DFT results

wurtzite GaAs [P63mc], -2.25% uniaxial strain along [11-20], other dimensions held | LDA | average nearest-neighbor distance: 2.412 Å | shortest As–X distance (X in the first shell): 2.412 Å | longest As–X distance (X = first-shell neighbor): 2.435 Å
Ba2SnTiO6 [Amm2] | PBEsol | a-axis length: 8.036 Å | cell parameter along the b axis: 5.768 Å | lattice constant c: 5.792 Å | ρ: 6.645 g/cm³ | average nearest-neighbor distance: 2.118 Å | shortest Sn–X distance (X in the first shell): 2.040 Å
AlBiFe2O6 [R3], on the lattice of TiBiFe2O6 | LDA | maximum site-projected spin moment: 3.550 Bohr magnetons
Y3In2Al2GaN8 [Cm], -2.4% uniaxial strain along [100] | PBEsol (remark: doubtful) | electron effective mass m*: 0.45 mₑ
YSc2InN4 [I4/mmm] | PBEsol | calculated band-gap energy: 0.61 eV
rock salt CsBr | r2SCAN | electron effective mass m*: 0.39 mₑ
ScAl3N4 [P3m1] | PBEsol (remark: without LO-TO splitting) | highest Γ-point phonon frequency: 795 1/cm
WTi2 [I4/mmm] | PBEsol | cell volume per atom: 16.0 Å³/atom
wurtzite ZnSe, -3% biaxial strain in the (0001) plane | WC | electron effective mass m*: 0.09 mₑ [lab value: unstrained ZnSe (cubic, F-43m): electron mass = 0.17 m_e]
ordered In0.75Ga0.25Se [P3m1], -3% biaxial strain in the (0001) plane, other dimensions held | PET-OMat-S+D3(BJ) (machine-learned potential) | lowest zone-center optical phonon frequency (negative if imaginary): 19.68 1/cm
ordered Sb2Se1.5Te1.5 [P2/m] | PET-OMAD-S+D3(BJ) (machine-learned potential) | enthalpy of formation: -0.18 eV/atom
Sr2TiIrO6 [I4/m] | revPBE | calculated band-gap energy: 0.00 eV
cubic SrTiO3, -4.5% biaxial strain in the (001) plane | LAK | cell volume per atom: 11.5 Å³/atom [lab value: unstrained SrTiO3 (Pm-3m): volume = 11.85 Å³/atom (diffraction)]
ordered MoS0.5Se1.5 [P-3m1], +1.5% biaxial strain in the (0001) plane | r²SCAN+rVV10 | harmonic mean of the directional hole effective masses: 0.864 mₑ
ScInAl2N4 [Pm] | MACE-MPA-0 (machine-learned potential) | lowest zone-center optical phonon frequency (negative if imaginary): 114.2 1/cm
PtMnSb [I-4m2] | PBE (remark: not the ground state) | net magnetic moment μ: 0.00 μB per atom [lab value: PtMnSb (C1b, F-43m): saturation moment per atom = 1.3 μB (approximate value)]
Mo4Te3S5 [Cm], -0.5% biaxial strain in the (100) plane | PBE+D3(BJ) | electron effective mass m*: 0.58 mₑ
ZrTi3O8 [P-4m2], +1.5% uniaxial strain along [001] | PET-MAD-S 1.6 (machine-learned potential) | strain-induced change in total energy: 1.056 meV per atom | uniaxial normal stress (compression negative): 1.832 GPa
WS2, ultrathin sheet, -1% biaxial strain in its plane | PBE | calculated smallest direct gap: 2.107 eV
TiW [P3m1] | PBE | calculated band-gap energy: 0.00 eV
SbAs7 [Pm] | PBE+D3(BJ) (remark: doubtful) | DOS within ~0.2 eV of E_F: 0.100 states/eV per atom
ZrNb5N6 [Cmmm], at 9 GPa | optB88-vdW | DOS within ~0.4 eV of E_F: 0.435 states/eV per atom
VAg3 [Pm-3m], +1% uniaxial strain along [111] | LAK | DOS within ~0.2 eV of E_F: 0.374 states/eV per atom | average band velocity magnitude at E_F: 4.387 10⁵ m/s | degree of spin polarisation around E_F: 2.78 % | maximum site-projected spin moment: 2.807 Bohr magnetons
wurtzite SiC, +1.5% biaxial strain in the (0001) plane, other dimensions held | LDA | harmonic mean of the directional hole effective masses: 0.620 mₑ | strain-induced change in total energy: 8.783 meV per atom | ⟨σ_∥⟩ (tension positive): 8.879 GPa [lab value: unstrained SiC (α, hexagonal, P63mc): hole mass = 1 m_e]